DFT results

CuPd (Pmmn)
functional: DFT-LDA
volume: 13 Å³/atom
experiment: CuPd (Pm-3m): volume 13.34 Å³/atom (diffraction)

MoNiCl₆ (R3̄)
functional: DFT (PBEsol)
volume: 20 Å³/atom

MnCoAl (I4mm)
functional: PET-OMat-S (machine-learned potential)
remark: doubtful: it relaxed to a cell whose proportions differ from the given one's by over 8%
volume: 13 Å³/atom

Rh2Ga2Sn (P-3m1)
functional: HISS
volume: 17 Å³/atom